{"formula": "ordered Sn0.0625Si0.4375Ge0.5", "sg": "Pm", "case": "biaxial ε∥ = +1%, (100) plane", "xc": "PBEsol", "energy relative to the unstrained cell [meV/atom]": 1.986, "mean in-plane stress, positive in tension [GPa]": 1.526}
{"formula": "TiNiGe", "sg": "F-43m", "case": "on the lattice of TiNiSn", "xc": "MACE-MPA-0+D3(BJ) (machine-learned potential)", "shear modulus (Hill average) [GPa]": 48.44, "Young's modulus (Hill average) [GPa]": 119.8, "elastic constant C11 [GPa]": 119.3, "elastic constant C12 [GPa]": 54.24, "elastic constant C44 [GPa]": 63.28, "Poisson's ratio (Hill average)": 0.237}
{"formula": "niobium dioxide", "sg": "I4_1/amd", "experimental value": "NbO2 (I41/a): volume = 11.71 Å³/atom (diffraction)", "xc": "PBEsol", "volume [Å³/atom]": 11.6}
{"formula": "Mg2Zn3S4Se", "sg": "R3m", "case": "biaxial ε∥ = +4.5%, (0001) plane", "xc": "mBJ", "hole mass (harmonic mean over directions) [m_e]": 0.664}